At the LDA (VWN) level, ordered Cs0.5Rb0.5AuH3 (space group I-4m2) (remark: doubtful: it includes the strain energy of another functional's geometry) shows an alloy formation enthalpy from the I4/mmm parent compounds CsAuH3 and RbAuH3 of 5.958 meV/atom.

At the DFT (r2SCAN) level, alpha-cadmium diphosphide (-1.5% axial strain in the [010] direction) shows a volume of 23 Å^3/atom. In the lab, unstrained CdP2 (Pna21) shows a volume of 23.07 Å³/atom (diffraction).

At the PBEsol+SOC level, scheelite-type erbium orthovanadate shows a calculated band gap Eg of 0.4 eV.

According to hybrid DFT (HSE06), AlMgZn (space group F-43m) has a calculated band gap Eg of 0.0 eV.